How well do first-principles methods describe δ-AlO(OH) (Pmn21)?

Lattice thermal conductivity at 300 K. Calculations give 29 W/(m K) with r²SCAN, 29.25 W/(m K) with Boltzmann equation in r2SCAN and 27.5 W/(m K) with Boltzmann equation in the hybrid HSE06, by the Boltzmann equation in HSE06. In the lab it is 10.9 W/(m K) (thermal conductivity, polycrystal, 295 K, time-domain thermoreflectance).